Ba2CdTeO6 [Fm-3m, no. 225], Vac_Ba^{0}, 30-atom simulation cell
functional: HSE06 hybrid DFT
calculated widest gap in the density of states around EF: 2.177 eV
calculated E_LUMO − E_HOMO: 0.000 eV
total magnetization of the cell: 2 μB
maximum atom-resolved spin moment: 0.226 μB
expt.: undoped Ba2CdTeO6 (I4/m): band gap 3.3 eV (powder, diffuse reflectance)

Hf2CrIn [P4/mmm, no. 123], O_i^{0}, 32-atom simulation cell
functional: SCAN
density of states N(E) averaged over approximately EF ± 0.4 eV: 0.611 states/eV per atom

Nb2Mo2C3 [C2/m], Hf substituting for Nb, 1 in 8
functional: r2SCAN+SOC
density of states N(E) averaged over approximately EF ± 0.4 eV: 0.387 states/eV per atom

VW5Mo6 [Immm, no. 71], Nb_Mo (next to 2 V and 6 W), sublattice concentration 1/12
functional: r2SCAN meta-GGA
lattice constant a: 4.458 angstrom
cell parameter along the b axis: 6.303 angstrom
length of lattice vector c: 13.36 angstrom
average bond length at the dopant site (8 nearest neighbors): 2.746 angstrom
change in average atomic volume: 0.563 %

Sc5In3N8 [P4mm, no. 99], Pb_In (site 2 of 3), 16.7% Pb doping
functional: r2SCAN meta-GGA
remark: doubtful
total magnetization of the cell: 0.230 μB
maximum atom-resolved spin moment: 0.055 μB

Rh4Pt [I4/m, no. 87]
functional: r2SCAN meta-GGA
lattice constant a: 6.053 angstrom
length of lattice vector c: 3.828 angstrom

NbIr5Ga4 [P4/mmm, no. 123]
functional: r2SCAN+D3(BJ)+SOC
density of states N(E) averaged over approximately EF ± 0.2 eV: 0.274 states/eV per atom

Ta2NbWCo8 [P3m1, no. 156], Vac_Co^{0} (site 4 of 4), 36-atom simulation cell
functional: DFT (PBEsol)
density of states N(E) averaged over approximately EF ± 0.4 eV: 1.428 states/eV per atom
spin polarisation in the vicinity of the Fermi level: -3.79 %
total magnetization of the cell: 5.871 μB
maximum atom-resolved spin moment: 0.769 μB